Simulation summary

r2SCAN predicts that La2NiGa10 (I4/mmm) has a calculated band gap of 0.00 eV.

HSE12s gives a (010) surface slab of Ag5AlLa6 (approximately 8 Å thick, {110} in cubic notation, with gold replacing the outermost silver) a N(E) within ~0.2 eV of EF of 0.756 states/eV per atom.

SevenNet-l3i5 (machine-learned potential) gives the (010) CaF6Mn surface (No. 12) (11.4 Å thick film) a surface energy of 0.55 J/m^2.

HSE06 predicts that TlSeO2F (P21/m) has a length of lattice vector a of 4.619 Å, a unit-cell parameter b of 6.336 Å, a c lattice constant of 7.645 Å, a crystallographic density Dx of 5.159 g/cm^3, a mean NN distance of 1.944 Å and a cell angle beta (conventional cell) of 105.8 degrees.

HSE06 predicts that MgCd5S2Se4 (Cm) has a calculated band gap of 1.88 eV.

PBEsol+SOC predicts that the (10-10) surface of UCoAl (P-62m) (5.6 Å film) has a net spin moment of 0.51 Bohr magnetons per atom.

PBEsol gives Mg2Cd2S3Se (Amm2) a volume of 24.5 Å^3/atom.

HSE06 gives Sn substituting for In in Zr2InC (R-3m) (1 in 7) a N(E) within ~0.4 eV of EF of 0.220 states/eV per atom.

PBEsol predicts that zirconium incorporated on the scandium sublattice (4-fold site) in SbSc5Si2 (No. 69) (1/20 substitution) has a substitutional energy of -0.09 eV.

GAM gives a 2D sheet of In8S2SeTe5 (remark: doubtful: it includes the strain energy of another functional's geometry) a ΔE_mix vs. isostructural 2D In4Se3S and 2D In4Te3S of -0.836 meV/atom.

r2SCAN+D3(BJ) predicts that a 2D sheet of GeSSe3Sn (No. 11) (number of layers: 1) has a formation energy from the elements of -0.26 eV per atom.

r2SCAN gives the (110) surface of TiRu2Ni3Al4 (P4mm) (6.3 Å film) a N(E) within ~0.2 eV of EF of 0.493 states/eV per atom.

Measurements on Ba2CsNb3O10 (P4/mmm) find a band gap of 3.25 eV (powder, diffuse reflectance). SCAN gives Ba2CsNb3O10 (No. 123) a calculated widest DOS gap near the Fermi level EF of 1.843 eV and a calculated energy gap between occupied and unoccupied states of 1.843 eV.

HSE06 gives Be6NiO8 (No. 225) an aggregate compressional wave velocity VP of 10.15 km s⁻¹, a transverse elastic wave velocity in the polycrystal of 5.886 km s⁻¹ and a Debye temperature derived from elastic moduli of 1038 K.

r2SCAN gives ScZr2As (Cmcm) a length of lattice vector a of 3.607 Å, a unit-cell parameter b of 10.64 Å and a c lattice constant of 8.766 Å.

N12 gives Sr3ScTa2O9 (P-3m1) a N(E) within ~0.4 eV of EF of 0.194 states/eV per atom.